[GFN1-xTB (tight binding)] In3Ga2P5 (I-4m2), +2.4% uniaxial strain along [100], other dimensions held: ΔE vs. the undeformed cell = 4.989 meV per atom, uniaxial stress σ (positive in tension) = 2.658 GPa
[DFT (PBEsol)] CoPtNi (Imm2), +0.75% uniaxial strain along [100]: maximum first-shell Ni–neighbour separation r_max = 2.660 Å, mean transverse normal strain = -0.212 %
[PBE+D4] Ga₃AlN₄ (R3̄m), +1.5% biaxial strain in the (0001) plane, other dimensions held: hole effective mass (harmonic mean over directions) = 0.714 mₑ
[PET-OMAD-S (machine-learned potential)] SnGe (Pmma), +0.75% shear strain between [100] and [010]: ΔE vs. the undeformed cell = 0.095 meV per atom, σ_shear = 0.133 GPa
[DFT (PBE)] ZrSiGe₂ (P3m1): ρ = 4.316 g/cm3, mean nearest-neighbour distance = 2.491 Å, a-axis lattice constant = 4.035 Å, lattice parameter c = 7.217 Å, average nearest-neighbor distance at the 4-coordinate Zr site = 2.664 Å
[DFT (PBEsol)] MgHgS₂ (R3m), +1.5% biaxial strain in the (0001) plane: average volume per atom = 24 Å³ per atom
[DFT (PBEsol)] chalcopyrite AgInSe2 (I-42d), at 1.5 GPa: average volume per atom = 27 Å³ per atom; vs experimental value: AgInSe2 (I-42d) at ambient pressure: volume 27.00 Å³/atom (diffraction)
[PET-MAD-S 1.6 (machine-learned potential)] GaSb: ΔHf = -0.2 eV per atom; vs experimental value: formation enthalpy -41.8 kJ/mol (298 K)